Computed values

TiLi₂TeO₆ (0001) surface (R3̄); r2SCAN meta-GGA; ionization energy 6.91 eV
tetragonal lead tin fluoride; HSE06 hybrid DFT; theoretical least direct gap 4.46 eV; vs measured: PbSnF4 (fluorite, Fm-3m): band gap = 3.5 eV (quenched to room temperature)
Ni2RhPd2 (I4mm); r2SCAN meta-GGA; density 10.94 g/cm³; energy above competing phases 44 meV/atom; cohesive energy 4.56 eV/atom; states at Fermi level 0.93 per eV per atom
Cu deposited on Rh(100) at 450 K and 0.2 ML/s; VASP (PBE); terrace barrier 0.561 eV; descent barrier 0.402 eV; log10 of the islands per cm² 11.90; seed left bare at 1 ML 8.76 %; atoms swapped into the seed 0.0 %
NaSiBO₄ (I4̄); r2SCAN meta-GGA; energy above competing phases 7 meV/atom
antiperovskite CdNi₃C; GGA-PBEsol; energy of formation -0.04 eV/atom
EuSrO₂ (R3̄m); r2SCAN meta-GGA; volume 16.7 Å³/atom
dolomite-type barium titanium borate; r2SCAN+rVV10 (remark: or more); electron mass in the heaviest direction 50 mₑ; hole mass in the heaviest direction 50 mₑ
RbLi2Bi (Pmmn); HSE06+D3; volume 27.9 Å³/atom
WS₂ doped to 10^20.6 cm⁻³ with tantalum and grown at 1100 °C with the anion chemical potential a fraction 0.6 of the way from the anion-poor to the anion-rich limit; VASP (PBEsol with hybrid band edges) (remark: an upper limit); log10 of the compensating charge per cm³ 12
Cd₂GeO₄ (cadmium orthogermanate) (Fddd); r2SCAN meta-GGA; density 6.46 g/cm³; energy above competing phases 7 meV/atom; cohesive energy 4.04 eV/atom; vs measured: Cd2GeO4 (olivine, Pnma): density = 6.4 g/cm³ (direct density measurement)
RbCeO₃H (Pmma); r2SCAN+rVV10; energy of formation -2.48 eV/atom
Ir₂CsSi₂ (Fddd); r2SCAN meta-GGA; volume 21.3 Å³/atom
Rh₈Th₂Y₃Lu₃ (110) surface (Pm3̄m); r2SCAN+rVV10; surface energy 1.47 J/m2
Si5O(AsO4)6 (R-3); r2SCAN meta-GGA; volume 13.1 Å³/atom
Lu3InS6 (R3); r2SCAN meta-GGA; volume 23.4 Å³/atom
PtLi (Pm3̄m); r2SCAN+rVV10; density 13.62 g/cm³; energy above competing phases 125 meV/atom; cohesive energy 4.34 eV/atom; states at Fermi level 0.32 per eV per atom
In3BrCl2 (Cm); HSE06 hybrid DFT; theoretical least direct gap 2.51 eV
Sr2MgGe2O7 (P-421m); a hybrid's calculation of manganese's light (HSE06 ΔSCF on r2SCAN+U's structure, scaled to measurement); energy of Mn²⁺'s emission 2.37 eV
PbAu₂U (P4/mmm); r2SCAN meta-GGA; energy of formation -0.24 eV/atom
BaPoO₃ (Pna2₁); r2SCAN meta-GGA; volume 17.6 Å³/atom
Al₃IrHf₂ (101̄1) surface (R3̄m); r2SCAN meta-GGA; surface energy 1.96 J/m2
PtSr₂ (Pnma); r2SCAN meta-GGA; density 6.57 g/cm³; energy above competing phases 40 meV/atom; cohesive energy 3.76 eV/atom; states at Fermi level 0.26 per eV per atom
PtAcP (P2₁3); r2SCAN meta-GGA; volume 23.0 Å³/atom